First-principles data

When cubic GeTe is calculated with DFT-LDA, the volume is 25 Å^3/atom. Experimentally, it has a volume of 26.81 Å³/atom (diffraction).

We ran PET-OMAD-S (machine-learned potential) on NaScZn$_4$N$_4$ in P2/m and found that its volume is 11 Å^3/atom.

When ReSTe in F-43m is calculated with DFT (PBEsol), the volume is 21 Å^3/atom. In the lab, it shows a volume of 21.11 Å³/atom (296 K, diffraction).

We ran PBE+D3(BJ) on Mg$_2$Zn$_2$Br$_3$Cl$_5$ in P1 and found that its volume is 23 Å^3/atom.

We ran PET-OMAD-S (machine-learned potential) on CsSnI$_2$Cl in P4/mmm and found that its volume is 41 Å^3/atom.

When AgCuAl in I4mm is calculated with DFT (PBE), the volume is 15 Å^3/atom.

When PtCu2 in C2/m is calculated with DFT (PBE), the volume is 13 Å^3/atom.

We ran DFT (r2SCAN) on K in Im-3m and found that its volume is 76 Å^3/atom. Measurements on K (Im-3m) find a volume of 72.23 Å³/atom (78 K, diffraction).

When vacancy-ordered double perovskite Cs$_2$WCl$_6$ is calculated with DFT (r2SCAN), the volume is 30 Å^3/atom. When Cs2WCl6 (Fm-3m) is measured, the volume is 29.87 Å³/atom (293 K, diffraction).

When PtAs2 in P-3m1 is calculated with DFT (PBE), the volume is 19 Å^3/atom. As measured, PtAs2 (Pa-3) has a volume of 17.70 Å³/atom (diffraction).

When Tl$_3$AlGa$_2$Se$_5$Te in Cm is calculated with r2SCAN+D4, the volume is 29 Å^3/atom.

When Ag$_2$Al$_5$ in R-3m is calculated with DFT (PBEsol), the volume is 16 Å^3/atom.

When B$_2$CTe in P3m1 is calculated with rev-vdW-DF2, the volume is 13 Å^3/atom.

When FeCoNi in I4mm is calculated with EAM (force field), the volume is 11 Å^3/atom.

We ran PET-OMat-S (machine-learned potential) on Na2MnCl4 in Pbam and found that its volume is 23 Å^3/atom. Experiment gives Na2MnCl4 (Pbam) a volume of 22.66 Å³/atom (diffraction).

When hawleyite (CdS) is calculated with PET-OMAD-S (machine-learned potential), the volume is 25 Å^3/atom. When it is measured, the volume is 24.81 Å³/atom (diffraction).